DFT results

Calculations on Hf3MoC4 (Cmmm) with GGA-PBEsol yield an incompressibility of 276 GPa.
With GGA-PBEsol, we obtain for GaBN2 (P-4m2) an in-plane (⊥ c) lattice thermal conductivity at room temperature of 95.19 W m⁻¹ K⁻¹ and a κl,avg (300 K, no isotope scattering) of 98.76 W m⁻¹ K⁻¹.
With r²SCAN, we obtain for cubic boron arsenide (at 12 GPa) a mean electronic dielectric constant ε∞ of 9.083, a mean long-wavelength refractive index of 3.014 and a double refraction (ne − no) of 0.000. In experiments on BAs (zincblende, F-43m) at ambient pressure, the refractive index is 3.29 (298 K).
Calculations on MnFe7N2 (I4/mmm) with LDA (remark: not the ground state; doubtful: it includes the strain energy of another functional's geometry) yield a formation energy of -0.16 eV atom⁻¹.
Calculations on CsLiI2 (P4/nmm) with PET-MAD-S 1.6 (machine-learned potential) yield a formation energy of -1.71 eV atom⁻¹.
With HSEsol, we obtain for Ti2Cu3 (C2/m) a V/N of 13.4 A^3/atom. As measured, Ti2Cu3 (I4/mmm) has a volume of 13.77 Å³/atom (diffraction).
Calculations on La2Ni4ZnGe3 (P-4m2) with AM05 (remark: doubtful: it includes the strain energy of another functional's geometry) yield a formation energy of -0.60 eV atom⁻¹.
With GGA-PBEsol, we obtain for Cd2Zn2S3Se (Cmm2) a hole conductivity effective mass (directional harmonic mean) of 0.283 m₀, a polycrystalline shear modulus in the Voigt-Reuss-Hill approximation of 23.27 GPa, a Young's modulus E in the Hill approximation of 62.48 GPa, a Poisson's ratio (Voigt–Reuss–Hill average) of 0.343 and a longitudinal wave velocity of the polycrystalline aggregate of 4.465 km s⁻¹.
Calculations on Cu3VS2Te2 (Cmm2) with LDA+U yield a computed minimum vertical band gap of 0.999 eV.
Calculations on TaV2Mn (Immm) with HSE yield a V/N of 13.6 A^3/atom.
With HSE12s, we obtain for Y2TiNiCu2Al3 (Amm2) a V/N of 17.6 A^3/atom.
Calculations on Pb2LaTaO6 (R-3) with CAM-B3LYP yield an incompressibility of 93 GPa.